Computed values

PBEsol gives the (1 1 0) surface of Ni$_{2}$CuZn (#225) (4.0 Å thin film) a work function φ of 4.86 eV.
PBE+U predicts that the (11$\bar{2}$0) surface of delafossite PtCoO$_{2}$ (7.0 Å thin film) has a work function φ of 4.41 eV.
PBE gives the (1 0 0) surface of TiNiGe (#62) (9.3 Å thin film) a work function φ of 2.68 eV.
PBE predicts that the (11$\bar{2}$0) surface of HfWN$_{2}$ (#187) (4.4 Å thin film) has a work function φ of 4.01 eV.
PBEsol predicts that a sheet of TaSnS4 (P2/m) (2 layers) has a work function φ of 5.61 eV.
WC predicts that a (010)-cut slab of CoFe (≈12-Å-thick layer, film plane {110} in the underlying cubic frame, outermost Fe exchanged for W) has a work function φ of 4.95 eV.
r2SCAN+SOC gives a (010)-cut slab of MgAl$_{5}$ (≈7-Å-thick layer, film plane {110} in the underlying cubic frame, outermost Al exchanged for In) a work function φ of 3.84 eV.
LDA predicts that an atomically thin sheet of TaSeS (#160) (1-layer) (remark: doubtful) has a work function φ of 5.96 eV.
LDA predicts that the (111) surface of L12 PtNi3 (Pm-3m) (8.3 Å film) has a work function φ of 5.53 eV.
optB86b-vdW+U gives the (100) surface of TiNbO4 (Cmmm) (13.2 Å film) a work function φ of 4.84 eV.
PBEsol gives the (11$\bar{2}$0) surface of ZrSiC$_{2}$ (#156) (4.9 Å thin film) a work function φ of 3.51 eV.
LDA gives the (001) surface of FeB-type TiSi (Pnma) (5.0 Å film) a work function φ of 4.28 eV.
rVV10 gives an atomically thin sheet of FeOCl (#59) (1-layer) (remark: not the ground state) a work function φ of 6.56 eV.
revPBE gives a (111)-cut slab of Ni$_{3}$Fe (~10 Å thick, outermost Ni replaced by Co) a work function φ of 4.62 eV.
PBEsol+D3(BJ) predicts that the (11$\bar{2}$0) surface of SnSi$_{2}$CGe$_{2}$ (#156) (5.7 Å thin film) (remark: doubtful: the cell's symmetry or starting geometry may have kept it from a lower structure) has a work function φ of 4.88 eV.
PBE gives an atomically thin sheet of Al$_{4}$TaNb$_{3}$Te$_{16}$ a work function φ of 4.77 eV.
In experiments on the (0001) surface of Ti (P63/mmc), the work function is 4.45 eV ((0001) face). LDA gives the (0001) surface of hcp Ti (11.3 Å thin film) a work function φ of 4.69 eV.
Experiment gives ZnO (P63mc) a work function of 4.3 eV (approximate, electron transport layer). PBE gives the (1 1 0) surface of rocksalt ZnO (#225) (10.7 Å thin film) a work function φ of 5.12 eV.
Experiment gives VSe2 (P-3m1) a work function of 5 eV (film, 1 layer, 300 K, synchrotron photoemission). r2SCAN predicts that an atomically thin sheet of VSe$_{2}$ (#164) (1-layer) (remark: not the ground state) has a work function φ of 5.01 eV.
RPBE predicts that the (1 0 0) surface of Mn$_{2}$Sb (#129) (9.7 Å thin film) (remark: not the ground state) has a work function φ of 3.79 eV.
As measured, Sb2STe2 (R-3m) has a work function of 5 eV (single crystal, (0001) face, two-photon photoemission). LDA gives an atomically thin sheet of Sb$_{2}$STe$_{2}$ (#160) (3L) (remark: doubtful) a work function φ of 4.22 eV.
PBEsol predicts that the (10$\bar{1}$0) surface of Au$_{5}$CuSn$_{6}$ (#164) (7.5 Å thin film) has a work function φ of 4.29 eV.
r2SCAN+rVV10 gives a (10$\bar{1}$1)-cut slab of In (~12 Å thick) a work function φ of 3.85 eV.
PBE gives the (11$\bar{2}$0) surface of RhPt (#166) (9.7 Å thin film) a work function φ of 4.97 eV.